First-principles data

| Crystal | Symmetry | System | Method | Remark | Result | experiment |
|---|---|---|---|---|---|---|
| α-TiNBr | Pmmn | -1.5% biaxial strain in the (001) plane | PET-OMAD-S+D3(BJ) (machine-learned potential) | without LO-TO splitting | ω_max(Γ) 683 cm^-1 | - |
| Pb2RuMnO6 | I4/m, tetragonal | - | PBE+U | - | maximum site-projected spin moment 3.970 Bohr magnetons | - |
| SiO2 | C222_1, orthorhombic | -4.5% biaxial strain in the (100) plane, other dimensions held | non-SCC DFTB (tight binding) | - | strain energy Es 18.08 meV/atom; mean in-plane normal stress in the tension-positive convention -4.873 GPa | - |
| Lu2IrNi | Fm-3m | on the lattice of Dy2IrNi | revPBE | - | density of states N(E) averaged over approximately EF ± 0.2 eV 0.509 states/eV per atom; average Fermi velocity 6.214 10⁵ m/s; maximum site-projected spin moment 0.000 Bohr magnetons | - |
| PbZrS3 | P4mm, tetragonal | - | GW (G0W0@LDA) | - | theoretical minimum direct band gap 2.679 eV | - |
| K3Na3MnO4 | P6_3mc, hexagonal | - | DFT (r2SCAN) | - | maximum site-projected spin moment 4.350 Bohr magnetons | - |
| B2 PdAl | Pm-3m | at 20 GPa | DFT (r2SCAN) | - | average volume per atom 13 Å³/atom | - |
| ZrSiO4 | Cmmm, orthorhombic | - | PW91 | - | hole effective mass (harmonic mean over directions) 1.691 m0 | - |
| ordered Zr0.5Ti0.5O2 | Cmmm, orthorhombic | +1.5% shear strain between [100] and [001] | DFT (r2SCAN) | - | theoretical Eg 2.5 eV | unstrained Zr0.5Ti0.5O2 (alloy, Pbcn): band gap = 3.65 eV (diffuse reflectance at room temperature) |
| GaBN2 | P-6m2 | - | r2SCAN+rVV10 | - | a 2.931 Å; length of lattice vector c 6.182 Å; crystallographic density Dx 3.919 g/cm3; mean distance to the closest neighbouring atom 1.692 Å | - |
| FePtNi2 | Fm-3m, cubic | - | DFT-PBE | doubtful: a missing or small moment may come from starting with too little spin, or none | density of states N(E) averaged over approximately EF ± 0.2 eV 2.349 states/eV per atom; average Fermi velocity 1.761 10⁵ m/s | - |
| Sr2ZrNbO6 | P4/mmm, tetragonal | - | MACE-MPA-0 (machine-learned potential) | - | G_Hill 77.58 GPa; VRH Young's modulus 200.1 GPa; elastic constant C11 316.3 GPa; elastic constant C12 81.00 GPa; elastic constant C13 81.96 GPa; elastic constant C33 306.5 GPa | - |